DFT results

We ran DFT-PBE on Li2BiNbO6 (space group R-3) and found that its theoretical minimum direct energy gap is 1.535 eV. We ran MACE-MPA-0 (machine-learned potential) on Zn3Ga2O6 (space group R3m) and found that its cell volume per atom is 11.6 Å³ per atom. We ran PET-OMat-S (machine-learned potential) on fluorite-type CoSi2 (space group Fm-3m) (at 6 GPa) and found that its frequency of the lowest Γ-point optical mode (negative values denote imaginary frequencies) is 333.4 cm⁻¹. We ran DFT-PBE on Sn2Si3C5 (space group Cm) and found that its E_form is 0.24 eV per atom. We ran DFT-PBEsol on Co3NiSi8 (space group R-3m) and found that its length of lattice vector a is 3.762 Å, its c-axis length is 36.93 Å, its density ρ is 5.065 g/cm3 and its average distance from each atom to its closest neighbor is 2.283 Å. When tetragonal La2CoO4 (space group I4/mmm) is calculated with DFT-PBE (remark: doubtful), the DOS near EF (about ±0.2 eV) is 0.467 states/eV per atom. We ran DFT-PBEsol on brannerite-type ZnV2O6 (space group C2/m) (-0.8% biaxial strain in the (001) plane) and found that its cell volume per atom is 10.9 Å³ per atom. As measured, unstrained ZnV2O6 (C2) has a volume of 11.07 Å³/atom (diffraction). When tetragonal Pt2Si (uniaxial strain ε = +1.2% along [100]) is calculated with DFT-PBEsol (remark: without LO-TO splitting), the highest-frequency Γ mode without LO–TO splitting is 342 cm⁻¹. We ran SevenNet-0 (machine-learned potential) on Nb2CTi (space group R-3m) and found that its cell volume per atom is 15.1 Å³ per atom. When a sheet of NbMoSe4 is calculated with DFT-PBEsol, the length of lattice vector a is 3.354 Å, the length of lattice vector b is 5.804 Å, the average distance from each atom to its closest neighbor is 2.539 Å, the thickness d from the bottommost to the topmost atom is 3.370 Å, the min. Mo–1NN distance is 2.531 Å and the first-shell Mo bond distance (max.) is 2.539 Å. When Pb2SSe (space group P4/mmm) (+2.4% biaxial strain parallel to (110)) is calculated with DFT (LDA), the length of lattice vector a is 4.246 Å, the c-axis length is 6.082 Å, the density ρ is 7.962 g/cm3, the average distance from each atom to its closest neighbor is 2.960 Å, the min. Se–1NN distance is 2.960 Å and the first-shell Se bond distance (max.) is 3.043 Å. We ran DFT-PBEsol on RhIr3O8 (space group P2/m) and found that its DOS near EF (about ±0.4 eV) is 0.502 states/eV per atom. When wurtzite AlP (space group P63mc) is calculated with GFN1-xTB (tight binding), the cell volume per atom is 21.5 Å³ per atom. We ran DFT-PBE on a two-dimensional (2D) nanosheet of WS2 (uniaxial strain εxx = +1%, x ∥ shortest lattice vector) and found that its E_vac − E_VBM is 5.68 eV. We ran PBE0@PBE on a sheet of ZrSn2PtSe8 (+1.5% biaxial strain in its plane) and found that its theoretical minimum direct energy gap is 1.607 eV. When Ga3Al3P5As (space group Pmm2) (-1% uniaxial strain along [100]) is calculated with GFN1-xTB (tight binding), the cell volume per atom is 21.9 Å³ per atom.